First-principles data

Compound & Symmetry & System & observed & Functional & Remark & Result \\
\hline
Pt2Ru3 & I4/mmm & fixed Pt2Ni3 cell & - & DFT-PBEsol & - & near-Fermi-level density of states (DOS, window half-width ≈ 0.2 eV) 1.036 states/eV per atom \\
Hf2TiN3 & P-3m1 & +1.5% biaxial strain in the (0001) plane & - & revTPSS & - & near-Fermi-level density of states (DOS, window half-width ≈ 0.2 eV) 0.350 states/eV per atom \\
LaPd2Ge2 & I4/mmm & +3% [100] uniaxial strain & - & DFT-r2SCAN & - & near-Fermi-level density of states (DOS, window half-width ≈ 0.2 eV) 0.496 states/eV per atom; strain energy per atom 5.995 meV atom⁻¹; uniaxial stress σ (positive in tension) 3.505 GPa \\
NaSb & P63/mmc & started as NiAs type & - & PBEsol+D3(BJ) & - & near-Fermi-level density of states (DOS, window half-width ≈ 0.2 eV) 0.531 states/eV per atom \\
W3Re & Immm & +0.8% [010] uniaxial strain & - & DFT-PBEsol & - & near-Fermi-level density of states (DOS, window half-width ≈ 0.2 eV) 0.644 states/eV per atom; average Fermi velocity 6.235 10⁵ m/s; strain energy per atom 0.947 meV atom⁻¹; uniaxial stress σ (positive in tension) 2.958 GPa \\
Ti2NbMo3 & Cmmm & - & - & DFT-PBEsol & - & near-Fermi-level density of states (DOS, window half-width ≈ 0.2 eV) 1.073 states/eV per atom \\
NbMo5 & Cmmm & - & - & DFT-r2SCAN & - & near-Fermi-level density of states (DOS, window half-width ≈ 0.2 eV) 0.507 states/eV per atom \\
TaMoSe4 & P2/m & external pressure of 0.5 GPa & - & LDA (VWN) & - & near-Fermi-level density of states (DOS, window half-width ≈ 0.2 eV) 0.534 states/eV per atom \\
TiMoSeTe3 & P3m1 & - & - & rev-vdW-DF2 & - & near-Fermi-level density of states (DOS, window half-width ≈ 0.2 eV) 0.356 states/eV per atom \\
IrPtAl2 & P4/mmm & fixed CoPtAl2 cell & - & LDA (VWN) & - & near-Fermi-level density of states (DOS, window half-width ≈ 0.2 eV) 0.491 states/eV per atom; average Fermi velocity 4.322 10⁵ m/s \\
V4CN3 & Cmmm & - & - & DFT-PBEsol & - & near-Fermi-level density of states (DOS, window half-width ≈ 0.2 eV) 0.746 states/eV per atom \\
MoReS4 & Pm & +1% [100] uniaxial strain & - & DFT-r2SCAN & - & near-Fermi-level density of states (DOS, window half-width ≈ 0.2 eV) 0.502 states/eV per atom \\
rock-salt vanadium(IV) carbide & - & biaxial ε∥ = -2%, (001) plane & - & LDA (VWN) & - & near-Fermi-level density of states (DOS, window half-width ≈ 0.2 eV) 0.542 states/eV per atom; average Fermi velocity 4.821 10⁵ m/s \\
Pt3Cd3Sn2 & Pmm2 & - & - & revPBE & - & near-Fermi-level density of states (DOS, window half-width ≈ 0.2 eV) 0.367 states/eV per atom \\
Cu2IrGa & Fm-3m & external pressure of 20 GPa & - & DFT-PBE & - & near-Fermi-level density of states (DOS, window half-width ≈ 0.2 eV) 0.412 states/eV per atom; average Fermi velocity 7.249 10⁵ m/s \\
SnSiPAs & R3m & - & - & r2SCAN+rVV10 & doubtful & near-Fermi-level density of states (DOS, window half-width ≈ 0.2 eV) 0.286 states/eV per atom \\
VMoSi & P-62m & external pressure of 3 GPa & - & vdW-DF-cx & - & near-Fermi-level density of states (DOS, window half-width ≈ 0.2 eV) 0.495 states/eV per atom \\
TaWCo6 & P-6m2 & biaxial ε∥ = +0.75%, (11-20) plane & - & DFT-PBEsol & - & near-Fermi-level density of states (DOS, window half-width ≈ 0.2 eV) 0.965 states/eV per atom; strain energy per atom 2.271 meV atom⁻¹; mean in-plane stress (negative in compression) 4.131 GPa \\
Pd3Ag3Sn2 & Pmm2 & - & - & DFT-PBEsol & - & near-Fermi-level density of states (DOS, window half-width ≈ 0.2 eV) 0.385 states/eV per atom \\
Sn5C4Ge & Imm2 & - & - & DFT (LDA) & - & near-Fermi-level density of states (DOS, window half-width ≈ 0.2 eV) 0.070 states/eV per atom \\
YTiO3 & P63/mmc & on the lattice of YScO3 & YTiO3 (Pnma): ordered moment 0.753 μB (for Ti, the component along the 7.6 Å axis, at 2 K, by neutron diffraction, on a powder) & DFT-r2SCAN & - & near-Fermi-level density of states (DOS, window half-width ≈ 0.2 eV) 0.502 states/eV per atom; spin polarisation near the Fermi level 56.54 %; largest on-site spin moment 0.203 Bohr magnetons \\
delafossite PrCuO2 & - & - & - & DFT-PBE & - & near-Fermi-level density of states (DOS, window half-width ≈ 0.2 eV) 1.167 states/eV per atom; average Fermi velocity 0.574 10⁵ m/s; spin polarisation near the Fermi level 100 %; largest on-site spin moment 1.903 Bohr magnetons \\
MoAsBr & P-6m2 & - & - & PBE+D3(BJ) & - & near-Fermi-level density of states (DOS, window half-width ≈ 0.2 eV) 0.910 states/eV per atom \\
V3Sb2 & R-3m & - & - & DFT-r2SCAN & - & near-Fermi-level density of states (DOS, window half-width ≈ 0.2 eV) 0.785 states/eV per atom \\